Calculated properties

compound  symmetry  system  method  remark  result  expt.
cubic WFeSr2O6  Fm-3m, No. 225  ferromagnetic (001) planes stacked antiferromagnetically  HSE06  -  maximum site-projected spin moment 3.968 μ_B  WFeSr2O6 (P21/c): ordered moment = 3.86 μB (for Fe, 10 K, neutron powder diffraction)
trigonal CrZnRbF6  P312, No. 149  -  rMGGAC  -  maximum site-projected spin moment 2.865 μ_B  -
C16H28CuN2O2  C2/c  -2.25% biaxial strain in the (100) plane, other dimensions held  mBEEF  -  maximum site-projected spin moment 0.628 μ_B  -
α-O  C2/m, No. 12  under an applied pressure of 1.5 GPa  vdW-DF-cx  -  maximum site-projected spin moment 0.809 μ_B  -
trigonal V2MnBaK2O8  P-3m1, No. 164  -  HSE12  -  maximum site-projected spin moment 4.573 μ_B  -
monoclinic AuCrSe4  P2/m, No. 10  parallel spin alignment  LDA  -  maximum site-projected spin moment 2.538 μ_B  -
monoclinic Ga2NiS4  C2/m, No. 12  -4.5% isotropic strain within the (001) plane  r2SCAN+D3(BJ)  -  maximum site-projected spin moment 1.283 μ_B  -
trigonal VWTa2Te8  P3m1, No. 156  +0.8% isotropic strain within the (0001) plane  HSE06  -  maximum site-projected spin moment 1.513 μ_B  -
orthorhombic CuSr2F6  Cmce, No. 64  +0.5% [100] uniaxial strain  PBEsol  -  maximum site-projected spin moment 0.700 μ_B; E_strained − E_unstrained 0.066 meV per atom; σ_uniaxial (tensile > 0) 0.475 GPa  -
Sr2FeNbO6  C2/m  -1.2% uniaxial strain along [010]  AM05+U+SOC  not the ground state  maximum site-projected spin moment 4.289 μ_B; largest magnitude of the atomic orbital moment μL 0.016 μ_B  -
K2CoF6  Fm-3m  -  HSE06  -  maximum site-projected spin moment 0.999 μ_B  -
orthorhombic MoWNb2O8  Cmmm, No. 65  -  HSE06  -  maximum site-projected spin moment 2.176 μ_B  -